Computed values

orthorhombic Cu3NbPdS4 [I222] by r²SCAN+rVV10 => E_f -0.6 eV per atom
Nb2O2BrF5 [P1] by r²SCAN+rVV10 => E_f -3.0 eV per atom
orthorhombic Cs8Te3 [Pmmm] by DFT (r2SCAN) => E_f -1.0 eV per atom
cubic Ag3TaS4 [P-43n] by DFT (r2SCAN) => E_f -0.5 eV per atom
rhombohedral InMoF6 [R-3] by r²SCAN+U => E_f -2.8 eV per atom
cubic ScIrSi [P213] by DFT-PBE => E_f -0.8 eV per atom
orthorhombic Ni7O8 [Cmmm] by r²SCAN+U => E_f -1.1 eV per atom
orthorhombic manganic chloride (MnCl3) [Fddd] by r²SCAN+U => E_f -1.2 eV per atom
orthorhombic LiTaS3 [Cmcm] by DFT (r2SCAN) => E_f -1.2 eV per atom
tetragonal NaRu2P2 [I4/mmm] by DFT (r2SCAN) => E_f -0.7 eV per atom
monoclinic MnAlBr5 [C2/c] by r²SCAN+U+rVV10 => E_f -1.2 eV per atom
orthorhombic Rb2PtSbAs [Pnma] by DFT (r2SCAN) => E_f -0.6 eV per atom
cubic TiNbV4 [F-43m] by DFT-PBE => E_f 0.0 eV per atom
hexagonal La3Mg4Cu2 [P-62m] by DFT-PBE => E_f -0.1 eV per atom
orthorhombic Ba2AgO3Br [Cmcm] by DFT (r2SCAN) => E_f -1.9 eV per atom
Pb2MoO5 [C2/m] by r²SCAN+rVV10 => E_f -1.8 eV per atom [measured: formation enthalpy = -1274 kJ/mol (298.15 K, solution calorimetry)]
hexagonal ScBeGe [P63/mmc] by DFT-PBE => E_f -0.6 eV per atom
monoclinic Rb3Sc2CrO6 [C2/m] by DFT-PBEsol => E_f -2.4 eV per atom
hexagonal NaSc2TaC2 [P63/mmc], NSP calculation by DFT (r2SCAN) => E_f -0.5 eV per atom
orthorhombic FeTiO3Br [Pmm2] by r²SCAN+U+rVV10 => E_f -2.2 eV per atom
Ta2O5 [Pmmm] by DFT (r2SCAN) => E_f -3.0 eV per atom [measured: Ta2O5 (phase not stated): formation enthalpy = -486 kcal/mol (298 K)]
monoclinic vanadium(II) oxide (VO) [C2/m] by DFT (r2SCAN) => E_f -2.2 eV per atom [measured: VO (face-centred cubic, Fm-3m): formation enthalpy = -431.8 kJ/mol (298 K)]
tetragonal LiCuBe [P4/nmm] by DFT (r2SCAN) => E_f 0.0 eV per atom
tetragonal Li3MnFe2F12 [I41md] by hybrid DFT (HSE06) => E_f -2.8 eV per atom